First-principles data

trigonal V₆CN₂ in P312, trigonal by vdW-DF-cx (remark: doubtful: it includes the strain energy of another functional's geometry) → formation energy from the elements -1.06 eV per atom
AsSbSeTe₂, 2D sheet, +3% biaxial strain in its plane by GGA-PBE → elastic strain energy 13.23 meV per atom, mean in-plane stress (σxx + σyy)/2 (negative in compression) 2.379 N/m
cristobalite-type boron phosphate in I-4, tetragonal, +1.6% biaxial strain in the (001) plane, other dimensions held by mBJ (remark: doubtful) → hole eff. mass (directional harmonic avg.) 5.174 mₑ
monoclinic In₂GeSiO₇ in Cm, monoclinic by PW91 (remark: doubtful) → hole eff. mass (directional harmonic avg.) 2.463 mₑ
SnGeO2 in Cmc21, at 4.5 GPa by optB88-vdW → hole eff. mass (directional harmonic avg.) 1.395 mₑ
trigonal ordered Cd₀.₅Zn₀.₅O in P3m1, trigonal, -1.5% biaxial strain in the (0001) plane, other dimensions held by DFT-LDA → elastic strain energy 5.282 meV per atom, average in-plane stress (tensile positive) -4.308 GPa
tetragonal IrPtAl₂ in P4/mmm, tetragonal by revTPSS → electronic DOS in a window of about ±0.2 eV centered on the Fermi energy 0.236 states/eV per atom, average vF 8.759 10⁵ m/s
layered perovskite potassium tetrafluoronickelate(II) by MACE-MPA-0 (machine-learned potential) (remark: not the ground state) → cell volume per atom 15.8 Å³ per atom [experiment: volume 14.99 Å³/atom (diffraction)]
monoclinic Al₄N₃F₃ in C2, monoclinic, -2% biaxial strain in the (001) plane by GGA-PBEsol → hole eff. mass (directional harmonic avg.) 1.736 mₑ
GeSb₂Se₄, 2D sheet by LDA (VWN) (remark: doubtful: the gap is so narrow that the bands may be crossed or inverted) → calculated smallest direct gap 0.364 eV
Sr2NF in R-3m by HSE06@PBE → calculated Eg 2.46 eV
orthorhombic NbWO₄ in Cmmm, orthorhombic by GGA-PBEsol → cell volume per atom 11.3 Å³ per atom
orthorhombic WRuIr₂O₈ in Cmmm, orthorhombic, -1% biaxial strain in the (010) plane by GGA-PBE (remark: doubtful) → elastic strain energy 4.811 meV per atom
Ni2CuIn in Amm2 by GGA-PBEsol → cell volume per atom 12.8 Å³ per atom
rhombohedral BiSbSe₂Te in R3m, rhombohedral, -0.75% biaxial strain in the (0001) plane by PET-OMat-S+D3(BJ) (machine-learned potential) → elastic strain energy 0.521 meV per atom, average in-plane stress (tensile positive) -0.400 GPa
trigonal Y₂CdSe₄ in P3m1, trigonal, at 1 GPa by GGA-PBEsol → lattice constant a 4.629 angstrom, c-axis lattice parameter 12.06 angstrom, density 4.495 g/cc, mean nearest-neighbour (NN) spacing 2.622 angstrom, minimum first-shell distance around Se 2.477 angstrom, distance from Se to its farthest first-shell neighbor 2.881 angstrom
LiNO3 in R-3c by GGA-PBEsol → lowest zone-center optical phonon frequency (negative if imaginary) 132.4 cm^-1, mean electronic dielectric constant ε∞ 2.714, static refractive index n(0) averaged over directions 1.647, linear birefringence (e-ray index minus o-ray index) -0.283 [experiment: refractive index 1.735 (at 589 nm, in the basal plane)]
trigonal Co₁₀NiCu in P3m1, trigonal, +1.6% biaxial strain in the (0001) plane by EAM (force field) → elastic strain energy 5.573 meV per atom, average in-plane stress (tensile positive) 4.773 GPa
hexagonal CsYO₂ in P6₃/mmc, hexagonal by GGA-PBEsol → formation energy from the elements -2.77 eV per atom
monoclinic Ge₄SSe₂Te in Pm, monoclinic by GLLB-SC → hole eff. mass (directional harmonic avg.) 0.575 mₑ
TiReS2Te2 in P-6m2, at 1 GPa by r2SCAN+rVV10 → cell volume per atom 21.9 Å³ per atom
tetragonal VTaO₄ in P-4m2, tetragonal by AM05 → magnetization M 0.33 Bohr magnetons per atom
monoclinic MgZn₅S₆ in Cm, monoclinic, at 8 GPa by GGA-PBE → lattice constant a 13.92 angstrom, b lattice parameter 3.749 angstrom, c-axis lattice parameter 8.954 angstrom, density 4.013 g/cc, mean nearest-neighbour (NN) spacing 2.289 angstrom, minimum first-shell distance around Mg 2.347 angstrom
orthorhombic BiScO₃ (bismuth scandate) in Pnma, orthorhombic by GGA-PBEsol → distance from Sc to its farthest first-shell neighbor 2.121 angstrom